DFT results

Mg4Sn3GeAs8 (P1), -1% uniaxial strain along [001] by LC-ωPBE => calculated smallest direct gap 5.893 eV
La2Ni4Sb2CN (No. 12), -0.75% strain applied along the [010] axis by r²SCAN => distance from N to its farthest first-shell neighbor 1.913 angstrom, average transverse strain 0.260 %
Ge3Si5 (No. 25) by r²SCAN => unit cell dimension a 3.901 angstrom, lattice parameter b 3.904 angstrom, cell parameter along the c axis 11.04 angstrom, calculated density 3.539 g/cm^3, mean nearest-neighbor separation 2.377 angstrom
Nb2WCo4Ni (No. 47) by r²SCAN => unit cell dimension a 3.660 angstrom, lattice parameter b 3.660 angstrom, cell parameter along the c axis 7.520 angstrom, calculated density 10.95 g/cm^3, mean nearest-neighbor separation 2.556 angstrom
Ba3CaTa4Ir4 (No. 107), +2.4% strain applied along the [100] axis by GGA-PBEsol => D(E) averaged from about 0.4 eV below to about 0.4 eV above E_F 0.842 states/eV per atom, E(ε) − E(0) 5.126 meV/atom, uniaxial stress (+ tensile, − compressive) 2.561 GPa
C6H18SSi2 (C2/c) by rVV10 => mean atomic volume 9.7 Å³ per atom [experimental value: volume 10.43 Å³/atom (100 K, diffraction)]
CaC2 (I4/mmm), +1.5% biaxial strain in the (001) plane by GGA-PBEsol (remark: without LO-TO splitting) => highest-frequency Γ mode without LO–TO splitting 1863 cm-1 [experimental value: unstrained CaC2 (I4/mmm): highest zone-centre phonon 1858 cm⁻¹ (Raman)]
SrCa3S4 (No. 65) by DFT-LDA (remark: doubtful: it includes the strain energy of another functional's geometry) => formation energy -2.31 eV per atom
LaScCu2O4 (No. 164) by r²SCAN => K_0 120 GPa
LuRbO2 (No. 166), constrained to the LuAuO2 lattice by HSE => calculated smallest direct gap 1.530 eV
Ba3CaSn2O8 (P-3m1) by rigid-ion Morse (force field) (remark: without LO-TO splitting) => highest-frequency Γ mode without LO–TO splitting 836 cm-1
Y8GaSb3Te4 (R-3m) by GGA-PBEsol => D(E) averaged from about 0.4 eV below to about 0.4 eV above E_F 0.333 states/eV per atom
pre-perovskite lead(II) titanate (No. 87), -3.6% axial strain along [001] at fixed cross-section by r²SCAN => calculated smallest direct gap 2.751 eV
KLaSn2O6 (No. 121), biaxial ε_∥ = +1%, (001) plane by MACE-MPA-0 (machine-learned potential) => mean atomic volume 13.8 Å³ per atom
AgCuBrI (No. 156) by PET-OMat-S (machine-learned potential) => formation energy -0.36 eV per atom
LaPt2Sn2 (No. 129) by MS-B86bl (remark: doubtful: it includes the strain energy of another functional's geometry) => formation energy -0.97 eV per atom
Pd3Cu2In2 (No. 166), biaxial ε_∥ = -0.5%, (0001) plane by HSE => mean atomic volume 15.9 Å³ per atom
BiGaCl6 (No. 148), constrained to the BiAlCl6 lattice by r²SCAN => single-crystal elastic constant C33 64.25 GPa, single-crystal elastic constant C44 28.64 GPa, Poisson's ratio ν_H in the Hill approximation 0.260, polycrystalline longitudinal elastic wave velocity v_l 3.810 km s⁻¹, speed of sound (shear waves, polycrystal) 2.169 km s⁻¹, Debye temperature from elastic constants 247.2 K
V2CS (P63/mmc) by HSE12s => calculated energy gap 0.00 eV
UPtSn (P-62m), +0.5% uniaxial strain along [1-100] by GGA-PBEsol => calculated energy gap 0.00 eV
HfTiVSe6 (Cm), -1.5% uniaxial strain along [010] by r2SCAN+D3(BJ) => mean atomic volume 22.3 Å³ per atom
Ir2Ni2GeSi (P4mm) by GGA-PBEsol => D(E) averaged from about 0.2 eV below to about 0.2 eV above E_F 0.857 states/eV per atom, arithmetic mean of the Voigt and Reuss shear moduli 59.80 GPa, Hill-averaged Young's modulus 166.1 GPa, single-crystal elastic constant C11 298.5 GPa, single-crystal elastic constant C12 220.0 GPa, single-crystal elastic constant C13 204.8 GPa
POBr3 (Pmn21) by r2SCAN+D4 => calculated smallest direct gap 3.940 eV
LiNbIrGa (F-43m) by vdW-DF-C09 => K_0 187 GPa